Computed values

With BEEF-vdW, we obtain for Ca4AlSn3 (I4/mcm) a calculated bandgap energy of 0.0 eV.
Calculations on a MgLaZn2In(100) slab (I-4m2) (8.8 Å film) with HSE12+SOC yield a calculated bandgap energy of 0.0 eV.
Measurements on La2Sb (I4/mmm) find a band gap of 0 eV (a metal, no gap). Calculations on La2Sb (P4/nmm) with HSE06 yield a calculated bandgap energy of 0.0 eV.
With HISS, we obtain for RbZnP (P63/mmc) a calculated bandgap energy of 1.7 eV.
Calculations on a LaPd4Ge2(001) slab (P42/mnm) (7.9 Å film) with HSE06 yield a calculated bandgap energy of 0.0 eV.
With HSE06+D3, we obtain for a sheet of Pt2SSe3 (Pm) (1 layer) a calculated bandgap energy of 2.0 eV.
With r2SCAN+D3(BJ), we obtain for a sheet of ordered W0.5Mo0.5S1.5Te0.5 (Cm) (1 layer) a calculated bandgap energy of 1.5 eV.
Experimentally, PbI2 (R-3m) has a band gap of 2.8 eV (film, 2 layers, scanning tunnelling spectroscopy). Calculations on a sheet of 14H polytype of lead(II) iodide (3 layers) with HSE06 yield a calculated bandgap energy of 3.1 eV.